Computed values

Nb3Te2 (I4/mmm) by r2SCAN+rVV10 -> atomic volume 22.6 Å³/atom
spinel MgLu₂Se₄ by r2SCAN+rVV10 -> atomic volume 26.5 Å³/atom
Bi₂Lu₂SrBa₃O₁₂ (P4̄m2) by r2SCAN meta-GGA -> atomic volume 15.4 Å³/atom
Cd₂MgSe₂S (Cmc2₁) by r2SCAN+rVV10 -> atomic volume 26.3 Å³/atom
Te₂SO₇ (Pmn2₁) by r2SCAN+rVV10 -> atomic volume 14.2 Å³/atom; vs expt.: volume = 14.33 Å³/atom (diffraction)
Nb₃AgO₈ (Ibam) by r2SCAN meta-GGA -> atomic volume 11.2 Å³/atom; vs expt.: volume = 11.16 Å³/atom (diffraction)
CuPdCa₂ (P2₁/m) by r2SCAN meta-GGA -> atomic volume 23.5 Å³/atom
AlMn₅ (C2/m) by r2SCAN meta-GGA -> atomic volume 14.4 Å³/atom
Hf2Te (C2/m) by DFT (PBEsol) -> atomic volume 23.2 Å³/atom
Cr₂Fe₅Li₅O₁₂ (C2) by r2SCAN+U -> atomic volume 9.0 Å³/atom
Sn₂AgSe₃ (P3̄m1) by r2SCAN+rVV10 -> atomic volume 24.0 Å³/atom
NiLi₄Sb₂O₈ (P2₁/c) by r2SCAN+U -> atomic volume 12.8 Å³/atom